First-principles data

rhombohedral Ga3MoSc2 in #166 | PBEsol+DMFT | calculated E_g: 0.00 eV
rhombohedral LaBaNO in #160, (10-10) in-plane biaxial strain of +1% | GGA-PBEsol | calculated E_g (direct): 1.010 eV
rhombohedral AuMg3Ca2 in #166 | r2SCAN+SOC (remark: doubtful) | density of states N(E) averaged over approximately E_F ± 0.2 eV: 0.606 states/eV per atom
monoclinic CrLi2OCl5 in #8 | GGA-PBEsol | lowest optical phonon frequency at Γ (imaginary shown as negative): 31.01 cm-1
trigonal InSrSiH in #156 | r2SCAN meta-GGA | conduction-band effective mass: 0.26 mₑ
rhombohedral PtBaH2 in #166 | SCAN+rVV10 | harmonic mean of the directional hole effective masses: 0.639 mₑ
tetragonal RuNb5 in #123 | rVV10 | heat of formation: -0.15 eV/atom
Li2Mg2SbAs in P4mm | r2SCAN meta-GGA | harmonic mean of the directional hole effective masses: 0.405 mₑ
SbN9 in R-3 | PET-OMat-S+D3(BJ) (machine-learned potential) (remark: without LO-TO splitting) | top zone-centre optical mode: 2259 cm-1
tetragonal ordered In0.5Ga0.5Te in #140, [100] axis strained uniaxially by -0.5% | BEEF-vdW | strain energy: 0.076 meV/atom | longitudinal stress in uniaxial tension (+) or compression (−): -0.115 GPa
tetragonal Ba5Sb2OS in #123 | GGA-PBEsol (remark: without LO-TO splitting) | top zone-centre optical mode: 256 cm-1
orthorhombic ordered Sn0.5Ge2.5C in #35, external pressure of 8 GPa | OFR2 | density of states N(E) averaged over approximately E_F ± 0.2 eV: 0.199 states/eV per atom
trigonal GeSi2 in #164, external pressure of 0.5 GPa | vdW-DF3-opt2 | calculated E_g (direct): 1.117 eV
cubic Li3As (lithium arsenide) in #223 | WC | volume: 14.8 Å³ per atom [lab value: Li3As (P63/mmc): volume = 16.27 Å³/atom (diffraction)]
tetragonal In3BN2P2 in #115, (001) in-plane biaxial strain of +1.5% | GGA-PBEsol | density of states N(E) averaged over approximately E_F ± 0.2 eV: 0.107 states/eV per atom | strain energy: 3.410 meV/atom | half-trace of the in-plane stress tensor (compression negative): 2.181 GPa
CAl4Cl6O in R3m | RS-DDH | calculated E_g (direct): 4.431 eV
hexagonal Ni2YGe in #194 | r2SCAN meta-GGA | resistivity ρ at 300 K: 15.5 micro-ohm cm
hexagonal Ca3SeC3 in #187, uniaxial strain ∥ [0001]: -2.25%, transverse dimensions constant | HSE06 hybrid DFT | calculated E_g (direct): 2.813 eV | strain energy: 4.157 meV/atom | longitudinal stress in uniaxial tension (+) or compression (−): -3.137 GPa
B19 IrW in #51 | r2SCAN meta-GGA | volume: 14.9 Å³ per atom [lab value: volume = 14.78 Å³/atom (diffraction)]
tetragonal InTiSb in #129 | OFR2 | density of states N(E) averaged over approximately E_F ± 0.2 eV: 0.852 states/eV per atom
K2LaYO4 in P2/m, +2.25% shear strain between [010] and [001] | HSE06 hybrid DFT | calculated E_g: 5.08 eV
zincblende magnesium selenide, (110) in-plane biaxial strain of +2% | r2SCAN meta-GGA | volume: 26.8 Å³ per atom
Ba2CdCu in R3m, on the lattice of Ba2AgCu | r2SCAN meta-GGA | density of states N(E) averaged over approximately E_F ± 0.2 eV: 0.871 states/eV per atom | average Fermi velocity: 3.825 10⁵ m/s
rhombohedral In3O2 in #166 | r2SCAN+D3(BJ) | volume: 18.1 Å³ per atom
monoclinic BiSb3S6 in #8, external pressure of 0.5 GPa | rVV10 | calculated E_g (direct): 0.492 eV
monoclinic SnAu4Pd in #12 | r2SCAN meta-GGA | cell parameter a: 9.629 angstrom | lattice constant b: 4.184 angstrom | c-axis length: 5.662 angstrom | ρ: 15.71 g/cm^3 | avg. NN distance r_NN: 2.801 angstrom | interaxial angle β in the conventional cell: 110.1 deg
FeRhCoSi in F-43m | GGA-PBEsol | net spin moment: 1.19 μ_B/atom
tetragonal YCaSe2 in #123 | r2SCAN meta-GGA | density of states N(E) averaged over approximately E_F ± 0.2 eV: 0.297 states/eV per atom | average Fermi velocity: 7.920 10⁵ m/s | isotropic shear modulus μ (Hill approximation): 43.49 GPa | VRH Young's modulus: 107.6 GPa | c11: 121.6 GPa | c12: 65.84 GPa
Nb3VMo4 in P4/mmm | HSE06 hybrid DFT (remark: without LO-TO splitting) | top zone-centre optical mode: 321 cm-1
hexagonal GaAgTi6 in #187 | GGA-PBEsol (remark: doubtful: the average over energy may be far from the value at the Fermi level itself, and can even change the other way) | density of states N(E) averaged over approximately E_F ± 0.2 eV: 1.456 states/eV per atom
rhombohedral ScAlO3 (scandium aluminate) in #161 | AM05 | conduction-band effective mass: 2.65 mₑ
cubic Lu4C3 in #220 | GGA-PBEsol | lowest optical phonon frequency at Γ (imaginary shown as negative): 66.70 cm-1